First-principles data

K2Sn4SeS7 (P1) (biaxial ε∥ = +1%, (010) plane) was studied in DFT-HSE06, where its calculated minimum direct band gap equals 2.869 eV. TiTaRu3Al3 (Pmm2) was studied in DFT-PBEsol, where its calculated bandgap energy equals 0.00 eV. V5Al2C3 (R-3m) was studied in HSE12s, where its D(E) averaged from about 0.2 eV below to about 0.2 eV above EF equals 0.385 states/eV per atom. Within DFT-HSE06, Zn3InGaSe6 (R3) is found to have an average volume per atom of 25.1 A^3/atom. LuFeSi (I4/mmm) was studied in DFT-PBEsol, where its D(E) averaged from about 0.2 eV below to about 0.2 eV above EF equals 0.581 states/eV per atom, its near-EF spin polarization equals -27.84 %, its Hill-averaged shear modulus GH equals 68.32 GPa, its Young's modulus E in the Hill approximation equals 170.2 GPa, its largest atomic spin magnetic moment equals 0.297 μ_B and its total energy with respect to the Pnma structure equals 12.12 meV atom⁻¹. Within optB88-vdW, Pd3Te8 (R-3) (uniaxially strained by +2.4% along [0001]) is found to have a calculated bandgap energy of 0.00 eV. Within DFT-r2SCAN, Ca4P2ClI (R-3m) is found to have an a of 4.249 Å, a lattice parameter c of 42.46 Å, a mass per unit volume of 2.886 g/cm3 and an average nearest-neighbor distance ⟨dNN⟩ of 2.938 Å. Ti4FeZn (P4/mmm) was studied in MACE-MPA-0 (machine-learned potential), where its Hill-averaged shear modulus GH equals 61.44 GPa, its Young's modulus E in the Hill approximation equals 160.1 GPa, its c11 equals 230.8 GPa, its c12 equals 75.19 GPa, its c13 equals 109.9 GPa and its c33 equals 171.5 GPa. Within HISS, Pb4MnSe2Te3 (I4mm) (remark: not the ground state) is found to have a largest atomic spin magnetic moment of 4.700 μ_B. Within DFT-r2SCAN, W2AlInO8 (Cm) (remark: doubtful: two programs disagree under PBEsol) is found to have a power reflection coefficient at 589 nm of 20.21 %. Within MACE-MPA-0+D3(BJ) (machine-learned potential), C8H5NiS5 (P21) (at 3 GPa) (remark: doubtful: it relaxed to a cell whose proportions differ from the given one's by over 8%) is found to have an average volume per atom of 12.1 A^3/atom. When C8H5NiS5 (P21) at ambient pressure is measured, the volume is 14.36 Å³/atom (293 K, diffraction). Within DFT-HSE06, KRbNaHoF6 (P4/nmm) (remark: doubtful: it includes the strain energy of another functional's geometry) is found to have a ΔE vs. F-43m order of 49.15 meV atom⁻¹. Within rVV10, C14H18Ag2Cl4N2 (C2/m) is found to have a ΔEf of -0.21 eV per atom. CaZrIrAl (F-43m) was studied in DFT-r2SCAN (remark: doubtful), where its CBM effective mass equals 0.91 m_0. GaB4P5 (R3m) (biaxial ε∥ = -1%, (0001) plane) was studied in DFT-r2SCAN, where its out-of-plane strain normal to (0001) equals 0.324 %. L12 Fe3Ga (Pm-3m) (+1.5% uniaxial strain along [111]) was studied in DFT-r2SCAN, where its magnetic moment per atom equals 1.82 μB/atom. SrPb3Zr2S4Te4 (Amm2) (using the Ba3SrZr2S4Te4 cell parameters) was studied in DFT-HSE06 (remark: doubtful: a control may not isolate what it is meant to, or may not be quite as described), where its calculated bandgap energy equals 0.93 eV. Within DFT-r2SCAN, CuPtNi2Al2 (Amm2) (uniaxially strained by -0.8% along [001]) is found to have a longest Cu bond length in the first coordination shell of 2.651 Å and a strain averaged over the two transverse directions of 0.300 %. Within DFT-HSE06, NbRuFeIn (F-43m) (+3% biaxial strain in the (001) plane) is found to have a strain energy of 31.15 meV atom⁻¹ and a ⟨σ∥⟩ (tension positive) of 10.75 GPa. Within DFT-r2SCAN, TiSn3S6Se2 (R-3m) is found to have a threshold energy for strong absorption (10 per micrometer) of 1.391 eV, a power reflection coefficient at 589 nm of 29.12 %, a refractive index n (λ = 589 nm) of 3.113, an imaginary part of the refractive index at 589 nm of 0.807, a refractive index n (λ = 193 nm) of 2.108 and an imaginary part of the refractive index at 193 nm of 2.127. Within HSE06+D3, C6Cl2N4S2 (P21/c) (at 6 GPa) is found to have a calculated minimum direct band gap of 1.758 eV. tetragonal calcium titanate (I4/mcm) (uniaxially strained by +1.6% along [100]) was studied in DFT-PBEsol (remark: doubtful), where its CBM effective mass equals 0.75 m_0. Within SCAN, InGaAlP3 (I4mm) (remark: doubtful: it includes the strain energy of another functional's geometry) is found to have a ΔEf of -0.14 eV per atom. germanium diselenide (GeSe2) (C2/c) was studied in DFT-r2SCAN, where its mass per unit volume equals 4.543 g/cm3, its average nearest-neighbor distance ⟨dNN⟩ equals 2.370 Å, its a equals 9.485 Å, its lattice constant b equals 16.91 Å, its lattice parameter c equals 9.547 Å and its conventional unit cell angle β equals 118.3 degrees. In experiments on GeSe2 (amorphous), the density is 4.22 g/cm³.